Calculations on ordered Y2Si0.5Ge0.5S in #119 with DFT-HSE06 (remark: without LO-TO splitting) yield a highest zone-center phonon of 295 cm⁻¹.
Calculations on InYSn2 in P4/mmm with PET-MAD-S 1.6 (machine-learned potential) (remark: without LO-TO splitting) yield a highest zone-center phonon of 153 cm⁻¹.
Calculations on Bi2Cu2O2SSe in #99 (+1.2% uniaxial strain parallel to [001]) with rVV10 (remark: without LO-TO splitting) yield a highest zone-center phonon of 412 cm⁻¹.
With PET-MAD-S 1.6 (machine-learned potential), we obtain for InNaTe2 in #115 (remark: without LO-TO splitting) a highest zone-center phonon of 184 cm⁻¹.
With vdW-DF3-opt2, we obtain for alpha-CO in P213 (at 1.5 GPa) (remark: without LO-TO splitting) a highest zone-center phonon of 2119 cm⁻¹. Experiment gives CO (P213) at ambient pressure a highest zone-centre phonon of 2139 cm⁻¹ (Raman scattering).
With DFT-HSE06, we obtain for ordered In0.5Al0.5BP2 in #25 (at a pressure of 7.5 GPa) (remark: without LO-TO splitting) a highest zone-center phonon of 714 cm⁻¹.
With DFT-r2SCAN, we obtain for titanite-type CaGe2O5 in #15 (-2% uniaxial strain parallel to [010]) (remark: without LO-TO splitting) a highest zone-center phonon of 885 cm⁻¹.
Calculations on tetragonal InTe2Tl in #140 (at a pressure of 3 GPa) with DFT-r2SCAN (remark: without LO-TO splitting) yield a highest zone-center phonon of 196 cm⁻¹.
With DFT-r2SCAN, we obtain for ordered Ga0.5Al0.5As0.25Sb0.75 in #160 (remark: without LO-TO splitting) a highest zone-center phonon of 358 cm⁻¹.
Calculations on CoCu7 in #225 with MACE-MPA-0 (machine-learned potential) (remark: not the ground state; without LO-TO splitting) yield a highest zone-center phonon of 243 cm⁻¹.
With DFT-PBEsol, we obtain for BiCdInMg in #47 (remark: without LO-TO splitting) a highest zone-center phonon of 177 cm⁻¹.
With DFT-PBEsol, we obtain for ScInAl2N4 in P-4m2 (+1.2% biaxial strain in the (100) plane) (remark: without LO-TO splitting) a highest zone-center phonon of 725 cm⁻¹.
With GFN1-xTB (tight binding), we obtain for Ti6O in P-31m (remark: without LO-TO splitting) a highest zone-center phonon of 315 cm⁻¹.
With DFT-PBEsol, we obtain for ordered Ga0.75Al0.25Sb0.5As0.5 in #42 (remark: without LO-TO splitting) a highest zone-center phonon of 328 cm⁻¹.
With r²SCAN+D3(BJ), we obtain for F6PdSr in #225 (remark: without LO-TO splitting) a highest zone-center phonon of 624 cm⁻¹.
With DFT-r2SCAN, we obtain for CaHg in #63 (lattice fixed to that of CaZn) (remark: without LO-TO splitting) a highest zone-center phonon of 203 cm⁻¹.